Computed values

Task: estimate the SevenNet-0 (machine-learned potential) result for HfGe2BiO8 [I-4m2].
Answer: average volume per atom 13 A^3/atom

Q: What does MACE-MPA-0 (machine-learned potential) give for BiSbAs2 [Pm]?
A: The average volume per atom is 28 A^3/atom.

Q: What does r2SCAN give for B2 ruthenium aluminide?
A: The average volume per atom is 13 A^3/atom.
In the lab, RuAl (Pm-3m) shows a volume of 13.39 Å³/atom (diffraction).

Q: What does optPBE-vdW give for Li9Si2Ge [Immm]?
A: The average volume per atom is 15 A^3/atom.